Computed values

ZrNCl, 2D form, ΔL/L0 = +1.5% along the in-plane direction orthogonal to a shortest lattice vector, other dimensions clamped
functional: DFT-LDA
ionization potential (IP): 7.0 eV

SnSiGe2 [R3m, #160], (0001) biaxial strain, ε = +1.6%
functional: MACE-MPA-0 (machine-learned potential)
strain energy Es: 4.234 meV per atom
average in-plane normal stress (+ tensile, − compressive): 1.637 GPa

Sr2PdO3 (strontium palladium oxide) [Immm, #71], (100) biaxial strain, ε = -0.75%
functional: DFT (PBE)
lattice parameter along the a axis: 3.603 Å
b: 4.003 Å
unit-cell parameter c: 12.79 Å
ρ_calc: 5.935 g/cm^3
average nearest-neighbor distance ⟨dNN⟩: 2.172 Å
d_min(O–first shell): 2.001 Å
measured: Sr2PdO3 (Immm): a = 3.534, b = 3.982, c = 12.841 Å (single crystal, 296 K, single-crystal X-ray diffraction, on the paper's own axes); unstrained Sr2PdO3 (Immm): density = 6.06 g/cm³ (X-ray density, X-ray powder diffraction)

Sm2Co15Ga2 intermetallic [R-3m, #166]
functional: DFT (PBE)
volume: 13 A^3/atom

Ge2Sb2Te5 [P-1, #2]
functional: DFT (PBEsol)
ρ_calc: 6.341 g/cm^3
measured: Ge2Sb2Te5 (phase not stated): density = 6.15 g/cm³ (approximate)

PbCu2S2 (lead copper sulfide) [I4/mmm, #139]
functional: PET-OMat-S (machine-learned potential)
lowest optical phonon frequency at Γ (imaginary shown as negative): -41.68 cm^-1

TiSnSi2O8 [Pmmm, #47]
functional: DFT (PBE)
theoretical smallest direct gap: 1.260 eV

Mn4N (manganese nitride) [Pm-3m, #221]
functional: BLYP
remark: doubtful
enthalpy of formation: -0.1 eV/atom
measured: formation enthalpy = -30.3 kcal/mol, or -0.263 eV/atom (ε, 298.15 K, combustion calorimetry)

HfSe2 [P63/mmc]
functional: DFT-LDA
volume: 23 A^3/atom

MgCu2-type ZrW2, +2.4% strain along [111], no Poisson relaxation
functional: EAM (force field)
strain energy Es: 11.17 meV per atom
applied uniaxial stress (σ > 0 for tension): 7.827 GPa

CaBaO4 [P21/c]
functional: DFT (PBEsol)
ρ_calc: 4.527 g/cm^3
average nearest-neighbor distance ⟨dNN⟩: 1.797 Å
lattice parameter along the a axis: 5.617 Å
b: 5.197 Å
unit-cell parameter c: 6.071 Å
cell angle beta (conventional cell): 92.20 degrees

AgSbSe2 [P3m1]
functional: DFT (PBE)
ρ_calc: 5.198 g/cm^3
average nearest-neighbor distance ⟨dNN⟩: 2.637 Å
lattice parameter along the a axis: 4.758 Å
unit-cell parameter c: 6.313 Å
Sb-site bond length averaged over the 4 nearest neighbours: 2.736 Å
measured: AgSbSe2 (halite, Fm-3m): density = 6.6 g/cm³